DFT (PBEsol) run on BiIn2RuO8 in Cmmm, orthorhombic, neutral In vacancy, 24 atoms per supercell, pure elements as reference (remark: doubtful) finished: E_form = 6.29 eV
DFT (r2SCAN) run on CuAl2-type NiTa2 in I4/mcm, tetragonal finished: cell volume per atom = 15.5 Å3/atom; vs expt.: volume 15.55 Å³/atom (diffraction)
B1WC run on zinc-blende CdS in F-43m finished: theoretical max. energy gap near E_F = 1.981 eV, theoretical HOMO-LUMO energy gap ΔE_HL = 1.981 eV; vs expt.: band gap 2.4 eV (sphalerite)
LDA+SOC run on AlAu in Pnma, orthorhombic finished: mean density of states in a window of roughly ±0.2 eV centred on E_F = 0.220 states/eV per atom
DFT (r2SCAN) run on IrPtNi2Al4 in I4mm, (100) surface, 8.1 Å film finished: surface energy = 1.68 J/m^2
DFT (PBEsol) run on Ir2Co3Ag in P3m1 finished: magnetization M = 0.99 μB/atom
hybrid DFT (HSE06) run on Zn2PBr in I-42d, neutral P-on-Br antisite, 32-atom cell (remark: doubtful: a missing or small moment may come from starting with too little spin, or none) finished: theoretical max. energy gap near E_F = 2.447 eV, total magnetic moment per cell = 0.000 Bohr magnetons, maximum spin magnetic moment on a single atom = 0.000 Bohr magnetons
AM05 run on WLa2O6 in P21/c, monoclinic, substitutional Cl on the O site (site 2 of 3), 4.17% Cl-doped finished: total magnetic moment per cell = 1 Bohr magnetons
SevenNet-0 (machine-learned potential) run on ordered Hf0.5Ti1.5P in I4mm, tetragonal (remark: without LO-TO splitting) finished: highest optical phonon frequency at Γ = 367 cm^-1
optB86b-vdW run on MnMoV4Nb2 in Cmmm, orthorhombic finished: mean density of states in a window of roughly ±0.4 eV centred on E_F = 1.043 states/eV per atom
DFT (r2SCAN) run on Ir7Ti4Si6 in Im-3m, cubic, substitutional vanadium on the Ti site, sublattice concentration 1/8 finished: substitution energy = 0.92 eV
hybrid DFT (HSE06) run on Rh3ZrY2 in P-3m1, trigonal, (10-10) surface plane, t_film = 8.2 Å finished: workfunction = 2.89 eV
DFT (r2SCAN) run on FeMn3B4 in Pm, monoclinic finished: bulk modulus K = 238 GPa
mBEEF run on AlW in Fd-3m, cubic finished: theoretical bandgap energy = 0.00 eV
optB88-vdW run on ordered Mg0.5Zn0.5S0.5Se0.5 in P63mc, hexagonal, neutral Mg vacancy, 32-atom supercell (remark: doubtful: the moment doesn't fit the electron count, so bands are partly filled on this k-mesh) finished: total magnetic moment per cell = 1.448 Bohr magnetons, maximum spin magnetic moment on a single atom = 0.294 Bohr magnetons
hybrid DFT (HSE06) run on ZnNiIrNb in I-4m2, tetragonal, substitutional Al on the Ni site, sublattice concentration 1/8 (remark: doubtful: it includes the strain energy of another functional's geometry) finished: substitution energy = 0.38 eV
DFT (r2SCAN) run on Ba2PtPdGa6 in R-3m finished: enthalpy of formation = -0.62 eV/atom
r2SCAN+D3(BJ) run on CaZn11 in I41/amd, Hg substituting for Zn (site 3 of 3), 1 in 22 finished: mean density of states in a window of roughly ±0.4 eV centred on E_F = 0.187 states/eV per atom
DFT (r2SCAN) run on TaZrLaN3 in P21/m, monoclinic, neutral La-on-Zr antisite defect, 24-atom supercell finished: mean density of states in a window of roughly ±0.4 eV centred on E_F = 0.305 states/eV per atom
DFT (PBEsol) run on Ni2TiSi6 in P-3m1, trigonal, (10-10) surface plane, t_film = 12.8 Å finished: mean density of states in a window of roughly ±0.2 eV centred on E_F = 0.377 states/eV per atom
rev-vdW-DF2 run on TaHfK2O6 in Fm-3m, cubic, neutral Hf vacancy, 40-atom supercell finished: mean density of states in a window of roughly ±0.4 eV centred on E_F = 0.747 states/eV per atom
r2SCAN+D3(BJ) run on Ga5InP2As4 in Cm, monoclinic, neutral In-on-Ga antisite defect (site 2 of 5), 36 atoms per supercell, pure elements as reference (remark: doubtful: it includes the strain energy of another functional's geometry) finished: E_form = 0.23 eV
DFT (PBEsol) run on MgAgCl3 in P-31m (remark: without LO-TO splitting) finished: highest optical phonon frequency at Γ = 303 cm^-1
DFT (r2SCAN) run on Nb3CN2 in P-62m, hexagonal, (10-10) surface plane, t_film = 4.4 Å finished: theoretical bandgap energy = 0.00 eV
DFT (r2SCAN) run on ZrTi2Fe3 in P4/mmm finished: enthalpy of formation = -0.11 eV/atom
PET-OMAD-S+D3(BJ) (machine-learned potential) run on BiSb7S12 in Pm, monoclinic finished: bulk modulus K = 47 GPa
r2SCAN+rVV10 run on AgCaF3 in R3c, rhombohedral, neutral Ag-on-Ca antisite defect, 30-atom supercell finished: total magnetic moment per cell = 1 Bohr magnetons, maximum spin magnetic moment on a single atom = 0.574 Bohr magnetons
optB86b-vdW run on CdSn2TeS2 in Cmcm, orthorhombic finished: mean density of states in a window of roughly ±0.4 eV centred on E_F = 0.116 states/eV per atom
hybrid DFT (HSE06) run on RbPS3 in Immm, orthorhombic finished: a-axis lattice constant = 7.119 Å, b-axis lattice constant = 8.920 Å, lattice parameter c = 9.426 Å; vs expt.: a = 6.953 Å (single crystal, 223 K, single-crystal X-ray diffraction, on the paper's own axes)
SevenNet-0 (machine-learned potential) run on HfTeH2 in R3m, Sb substituting for Te, 1 in 16 finished: substitution energy = 0.40 eV
DFT (r2SCAN) run on ZnAgMg2Ba in I4mm, tetragonal, (100) surface plane, t_film = 6.8 Å finished: workfunction = 3.08 eV
DFT (r2SCAN) run on ordered In0.25Al0.75P0.25As0.75 in Pmm2, orthorhombic, substitutional Zn on the Al site (site 3 of 3), sublattice concentration 1/12 finished: a-axis lattice constant = 4.052 Å, b-axis lattice constant = 4.019 Å, lattice parameter c = 11.54 Å, average nearest-neighbor distance at the 4-coordinate dopant site = 2.422 Å, per-atom volume change ΔV/V_0 = -0.155 %